Simulation summary

Bi₂GeO₅ (space group No. 36), +2% (100) biaxial strain
functional: HSE06 hybrid DFT
calculated minimum direct energy gap: 3.685 eV
measured: Bi2GeO5 (orthorhombic, Cmc21): optical gap = 3.35 eV (powder, nanostructure, from absorption edge near 370 nm, nanosheet microflowers, UV-vis diffuse reflectance)

Mg2C (space group Fm-3m), -2.25% biaxial strain in the (001) plane
functional: TASK
calculated minimum direct energy gap: 2.869 eV

C4H8N10O8 (space group P-1), -0.8% biaxial strain in the (010) plane
functional: HSE06+D3(BJ)
calculated minimum direct energy gap: 3.771 eV

CsCdCoH6 (space group P312), at 6 GPa
functional: DD-r²SCANH
calculated minimum direct energy gap: 4.917 eV

kesterite-type Cu₂CdSnSe₄
functional: HSE06 hybrid DFT
calculated minimum direct energy gap: 0.741 eV
measured: Cu2CdSnSe4 (stannite, I-42m): band gap = 0.94 eV (direct)

CdS (cadmium sulfide) (space group No. 160), P = 6 GPa
functional: r²SCAN+SOC
calculated minimum direct energy gap: 1.775 eV
measured: CdS (P63mc) at ambient pressure: band gap = 2.4 eV (bulk)

YCuP₂Te₆ (space group No. 163)
functional: rev-vdW-DF2
remark: doubtful: the gap is so narrow that the bands may be crossed or inverted
calculated minimum direct energy gap: 0.321 eV

Cs₂NaYbI₆ (cesium sodium ytterbium iodide) (space group No. 225)
functional: DSH
remark: 4f levels left out
calculated minimum direct energy gap: 5.614 eV

Ba₃ZrTi₂O₉ (barium zirconium titanium oxide) (space group No. 25), +2% (010) biaxial strain
functional: DFT-LDA
calculated minimum direct energy gap: 2.539 eV

C2N2O (space group Cmce)
functional: HSE06+D3
calculated minimum direct energy gap: 6.535 eV
median ħω of optical transitions: 10.66 eV

ScAgSe₂ (scandium silver selenide) (space group No. 164), +2.25% (10-10) biaxial strain
functional: mBEEF
calculated minimum direct energy gap: 1.750 eV

C₅H₄Cl₂OS₂ (space group No. 15)
functional: rVV10
calculated minimum direct energy gap: 2.679 eV

scrutinyite-type SnO₂
functional: HSE06 hybrid DFT
remark: doubtful: two programs disagree under PBEsol
calculated minimum direct energy gap: 3.196 eV
measured: SnO2 (Pbcn): band gap = 3.74 eV (film, optical transmission)

Sr₂Cd₂As₃ (strontium cadmium arsenide) (space group No. 12), at the lattice parameters of Sr₂Zn₂As₃
functional: DFT (PBEsol)
calculated minimum direct energy gap: 0.250 eV

C2N2Te3 (space group Pnma), at 1 GPa
functional: GW (G0W0 from r²SCAN)
calculated minimum direct energy gap: 2.879 eV

Ag₃NbSeTe₃ (space group No. 160)
functional: vdW-DF3-opt2
calculated minimum direct energy gap: 1.475 eV

PbCd₄S₃Se₂ (space group No. 160)
functional: r2SCAN meta-GGA
calculated minimum direct energy gap: 1.087 eV

ScInTe₃ (scandium indium telluride) (space group No. 36)
functional: r²SCAN+D3(BJ)
calculated minimum direct energy gap: 0.850 eV

half-Heusler TiPtSn
functional: HSE06 hybrid DFT
calculated minimum direct energy gap: 2.211 eV

HfClI₃ (space group No. 186)
functional: vdW-DF
calculated minimum direct energy gap: 2.917 eV

In₂TiBr₂I₄ (space group No. 12), at the lattice parameters of In₂ZrBr₂I₄
functional: DFT (PBEsol)
calculated minimum direct energy gap: 0.781 eV

In₇GaTe₃Se₅ (space group No. 156), +3% (0001) biaxial strain
functional: rev-vdW-DF2
remark: doubtful: the gap is so narrow that the bands may be crossed or inverted
calculated minimum direct energy gap: 0.110 eV

Li₂InGaSe₄ (lithium indium gallium selenide) (space group No. 121)
functional: evGW0@PBEsol
calculated minimum direct energy gap: 1.855 eV

Y₃O₄At (space group No. 123), at the lattice parameters of La₃O₄At
functional: HSE06 hybrid DFT
calculated minimum direct energy gap: 2.894 eV
median ħω of optical transitions: 8.078 eV

Bi2InS4I (space group C2/m)
functional: BLYP
calculated minimum direct energy gap: 1.501 eV

C6F8O4 (space group P-1), at 3 GPa
functional: HSE06+D3(BJ)
calculated minimum direct energy gap: 4.594 eV

Lu2O2Se (space group P-3m1)
functional: HSEsol
calculated minimum direct energy gap: 3.001 eV

As₆S₂Te₇ (space group No. 12)
functional: HLE16
calculated minimum direct energy gap: 0.334 eV

InGaAlTe3 (space group Cm), +0.8% biaxial strain in the (001) plane
functional: r²SCAN+D3(BJ)
calculated minimum direct energy gap: 1.507 eV

C₂N₂S (space group No. 61)
functional: RS-DDH
calculated minimum direct energy gap: 6.536 eV

CsPbI₃ (cesium lead iodide) (space group No. 63)
functional: evGW@r²SCAN
calculated minimum direct energy gap: 4.013 eV

thoreaulite (Ta₂SnO₆), uniaxially strained by +2% along [010], zero transverse strain
functional: DD-r²SCANH
calculated minimum direct energy gap: 3.711 eV